Within r²SCAN, cubic CdKF3 (space group Pm-3m) is found to have a Poisson's ratio (Hill) of 0.339, a longitudinal wave velocity of the polycrystalline aggregate of 4.920 km/s, an isotropic aggregate V_S of 2.429 km/s and a Debye temperature from elastic constants of 315.7 K.
Within PBE+D3(BJ), Hg2AsBr (space group P3m1) is found to have an electronic density of states near the Fermi level (within about 0.2 eV) of 0.146 states/eV per atom.
An atomically thin sheet of ordered Sn0.75Ge0.25S2 (uniaxial ε = +3% along the shortest lattice translation) was studied in r²SCAN, where its ionisation energy equals 7.05 eV.
Within PBE+D3(BJ), Ga2InP3 (space group P3m1) is found to have a volume per atom of 22.1 Å^3/atom.
Within DFT-LDA, Cr2NbHf2N5 (space group R3m) is found to have an electronic density of states near the Fermi level (within about 0.2 eV) of 0.469 states/eV per atom, a spin polarisation in the vicinity of the Fermi level of 14.16 % and a maximum local spin moment of 1.895 μ_B.
Experimentally, Ti2SrBaO6 (alloy, Pm-3m) has a band gap of 3.46 eV (film, optical absorption edge). Within GGA-PBE, Ti2SrBaO6 (space group Amm2) (constrained to the BaCaTi2O6 lattice) is found to have a calculated electronic band gap of 2.14 eV.
Experiment gives Ni (P63/mmc) a = 2.495, c = 4.088 Å (α, hcp, 298 K). Experiment gives Ni (cubic, Fm-3m) a density of 8.9 g/cm³ (293 K). Within GGA-PBEsol, hexagonal close-packed Ni is found to have a density of 9.370 g/cc, a mean nearest-neighbour (NN) spacing of 2.446 Å, an a of 2.446 Å, a c of 4.014 Å and a shortest interatomic distance involving Ni of 2.446 Å.
Within r²SCAN, AlScLa2O6 (space group C2/m) (biaxial ε_∥ = +3%, (100) plane) is found to have an electron effective mass m* of 0.92 m_0.